{"compound": "LaYAl2O6", "space_group": "Imm2", "system": "-4.5% uniaxial strain along [001], other dimensions held", "method": "PBEsol", "remark": "doubtful", "strain energy per atom [meV per atom]": 29.81}
{"compound": "tetragonal Cs₂Pb₂Cl₃Br₃", "space_group": "P-4m2", "method": "PBE", "atomic volume [Å3/atom]": 40.7}
{"compound": "bismuth(III) chloride", "system": "isolated sheet", "method": "r²SCAN", "remark": "without LO-TO splitting", "ω_max(Γ) [cm-1]": 252}
{"compound": "tetragonal Li₃CuO₃", "space_group": "P4₂/mnm", "system": "(001)-plane biaxial strain: +3%", "method": "PET-OMat-S+D3(BJ) (machine-learned potential)", "atomic volume [Å3/atom]": 9.7}
{"compound": "lonsdaleite (C)", "space_group": "P63/mmc", "system": "+1.6% biaxial strain in the (0001) plane, other dimensions held", "method": "GW (G0W0 from PBE)", "calculated lowest direct band-gap energy E_dir [eV]": 6.382, "measured": "unstrained C (Fd-3m): smallest direct gap = 7.3 eV (ultraviolet reflectance with Kramers-Kronig analysis)"}
{"compound": "hexagonal close-packed nickel", "system": "under 4.5 GPa", "method": "PBEsol", "atomic volume [Å3/atom]": 10.2, "measured": "Ni (Fm-3m) at ambient pressure: volume = 10.94 Å³/atom (293 K, diffraction)"}
{"compound": "Cr4GaAlB4", "space_group": "Cmmm", "method": "PBEsol", "calculated density [g/cm3]": 6.236, "mean NN distance [Å]": 2.008, "unit-cell parameter a [Å]": 2.907, "unit cell dimension b [Å]": 10.94, "c-axis length [Å]": 5.825, "average Cr-site bond length (6 nearest neighbors) [Å]": 2.157}
{"compound": "tetragonal Sr₂HfTiO₆", "space_group": "I4/m", "method": "optB88-vdW", "remark": "doubtful: it includes the strain energy of another functional's geometry", "formation energy per atom [eV per atom]": -3.62}
{"compound": "hexagonal Ti₃C₂Si", "space_group": "P6₃/mmc", "method": "PBE", "unit-cell parameter a [Å]": 3.072, "c-axis length [Å]": 17.74, "calculated density [g/cm3]": 4.482, "mean NN distance [Å]": 2.210, "smallest first-neighbour distance of titanium [Å]": 2.091, "longest center-to-vertex distance in the Ti coordination polyhedron [Å]": 2.189, "measured": "a = 3.068, c = 17.67 Å (Ti3SiC2 type), density = 4.53 g/cm³ (theoretical (X-ray) density)"}
{"compound": "α-LiFeO2-type lithium indate", "system": "(001)-plane biaxial strain: +1.5%", "method": "PBEsol", "remark": "without LO-TO splitting", "ω_max(Γ) [cm-1]": 503}
{"compound": "CuAu-ordered Ga₀.₅Al₀.₅As", "system": "(001) plane strained biaxially by +2%, remaining dimensions unchanged", "method": "GW (G0W0 from PBE)", "calculated lowest direct band-gap energy E_dir [eV]": 1.210}
{"compound": "hexagonal MoSi₂C₃", "space_group": "P6₃mc", "method": "PET-OMat-S (machine-learned potential)", "formation energy per atom [eV per atom]": 0.10}
{"compound": "monoclinic WMo₃STe₇", "space_group": "Pm", "method": "LDA", "remark": "doubtful: it includes the strain energy of another functional's geometry", "formation energy per atom [eV per atom]": -0.28}
{"compound": "Ba2BiTaO6", "space_group": "R-3", "method": "SevenNet-l3i5 (machine-learned potential)", "formation energy per atom [eV per atom]": -2.54}
{"compound": "orthorhombic Fe₆Co₅Ni", "space_group": "Cmmm", "method": "PBE", "unit-cell parameter a [Å]": 5.676, "unit cell dimension b [Å]": 16.97, "c-axis length [Å]": 2.863, "calculated density [g/cm3]": 8.293, "mean NN distance [Å]": 2.457, "smallest first-neighbour distance of nickel [Å]": 2.474}
{"compound": "monoclinic Sn₆SiC₅", "space_group": "Cm", "system": "under 2 GPa", "method": "PBEsol", "DOS within ~0.4 eV of EF [states/eV per atom]": 0.279}